## C3 Ge5 (P3m1, No. 156), external pressure of 12 GPa
LDA results
volume: 12.2 Å3/atom

## cubic InN
LDA results
bulk modulus: 147 GPa
measured: InN (wurtzite, P63mc): bulk modulus 144 GPa (X-ray diffraction)

## Al1 In2 N8 Sc5 (P3m1, No. 156)
GGA-PBE results
volume: 14.4 Å3/atom

## Cr3 Cu2 Ga1 O8 (R-3m, No. 166)
r²SCAN results
total magnetic moment per atom: 0.50 μB/atom

## Ge1 Se1, two-dimensional crystal, in-plane εxx = εyy = +2%
GGA-PBEsol results
lowest optical-branch frequency at the BZ center (negative for an imaginary mode): 70.40 1/cm

## Ge1 S1 Se1 Sn1 (R3m, No. 160)
PET-OMAD-S (machine-learned potential) results
lowest optical-branch frequency at the BZ center (negative for an imaginary mode): 67.81 1/cm

## ordered Zr0.75Ti0.25Si (Pm, No. 6), uniaxial strain ∥ [010]: -2%
optB86b-vdW results
electronic density of states near the Fermi level (within about 0.2 eV): 0.301 states/eV per atom

## BaSrHg10 (P6/mmm)
revTPSS results
remark: doubtful: it includes the strain energy of another functional's geometry
formation enthalpy: -0.27 eV per atom

## Al1 Ga1 P1 Sb1 (P3m1, No. 156)
PBE+D3(BJ) results
volume: 24.2 Å3/atom

## ordered MoS0.5Se1.5, two-dimensional crystal, in-plane εxx = εyy = +1.6%
GFN1-xTB (tight binding) results
electron band mass: 0.56 m0

## Ga7 N1 Sb6 (R3m, No. 160)
r2SCAN+SOC results
remark: doubtful: it includes the strain energy of another functional's geometry
formation enthalpy: -0.05 eV per atom

## WMoS4 (P-6m2), +2.4% uniaxial strain along [11-20], other dimensions held
PBE+D3(BJ) results
static dielectric constant ε0: 12.3

## Al1 In1 O6 Zn3 (R3m, No. 160), uniaxial strain ∥ [0001]: +2%
GGA-PBEsol results
volume: 11.5 Å3/atom

## Ti (P6/mmm), +1.6% biaxial strain in the (11-20) plane
EAM (force field) results
E_strained − E_unstrained: 4.904 meV per atom
direction-averaged in-plane stress σip (positive for tension): 2.705 GPa

## AlBAsSb (R3m)
PBE+D3(BJ) results
volume: 20.9 Å3/atom

## As5 Ga4 In2 P1 (Pm, No. 6), +1.6% biaxial strain parallel to (001)
GGA-PBE results
volume: 25.7 Å3/atom

## ZrTi3Nb2N6 (P4/mmm), +4.5% uniaxial strain along [100]
PET-MAD-S 1.6 (machine-learned potential) results
E_strained − E_unstrained: 16.87 meV per atom
uniaxial tensile stress (negative in compression): 11.46 GPa

## As1 Cu6 Pt1 (Fm-3m, No. 225)
r²SCAN results
bulk modulus: 162 GPa

## cubic Ag2O (Pn-3m, No. 224)
PBE+U results
shear modulus (VRH average): 1.68 GPa
Young's modulus (Voigt–Reuss–Hill average): 4.99 GPa
elastic modulus C11: 73.18 GPa
elastic modulus C12: 68.42 GPa
elastic modulus C44: 1.32 GPa

## Al1 O6 Sc1 Y2 (I4/m, No. 87), external pressure of 4 GPa
LDA results
computed E_gap: 3.31 eV

## ordered TaGe0.5Si1.5 (C2, No. 5)
SevenNet-0 (machine-learned potential) results
bulk modulus: 161 GPa

## ZrNbN2 (P4/mmm), +1% uniaxial strain along [001]
GGA-PBEsol results
strain averaged over the two transverse directions: -0.160 %

## WO3 (P4/nmm)
GGA-PBEsol results
elastic modulus C33: 240.2 GPa
elastic modulus C44: 60.80 GPa
Voigt-Reuss-Hill Poisson ratio ν_VRH: 0.273
polycrystalline longitudinal sound velocity: 6.812 km s⁻¹
polycrystalline shear wave velocity: 3.806 km s⁻¹
Debye temperature from elastic constants: 524.1 K
measured: WO3 (phase not stated): Debye temperature 380 K (1 to 55 K, calorimetric, heat capacity)

## As4 La1 Mg4 Rb1 (P2/m, No. 10)
MACE-MPA-0 (machine-learned potential) results
bulk modulus: 48 GPa

## Se1 Si1 Zr1 (P4/nmm, No. 129)
WC results
computed E_gap: 0.00 eV

## Br1 Ge1 I1 (P3m1, No. 156)
rev-vdW-DF2 results
bulk modulus: 18 GPa

## lacunar spinel V4GaS8 (F-43m, No. 216)
CHGNet 0.3.0 (machine-learned potential) results
volume: 17.6 Å3/atom
measured: volume 17.34 Å³/atom (diffraction)

## Al3 In1 N8 Sc4 (C2/m, No. 12), uniaxial strain ∥ [100]: -0.5%
PET-OMat-S (machine-learned potential) results
E_strained − E_unstrained: 0.215 meV per atom
uniaxial tensile stress (negative in compression): -1.308 GPa

## W2MoO9 (Cmmm)
RPBE results
volume: 15.5 Å3/atom

## ordered Sc0.5In0.5N (P2/m, No. 10)
r²SCAN results
computed lowest direct band-gap energy E_dir: 1.835 eV

## Hf1 N2 W1 (P4/mmm, No. 123)
GGA-PBEsol results
formation enthalpy: -0.91 eV per atom

## C1 Hf3 N3 Ti1 (P4mm, No. 99), +2% biaxial strain in (110), no Poisson relaxation
GGA-PBE results
electronic density of states near the Fermi level (within about 0.2 eV): 0.334 states/eV per atom
E_strained − E_unstrained: 16.88 meV per atom
direction-averaged in-plane stress σip (positive for tension): 11.16 GPa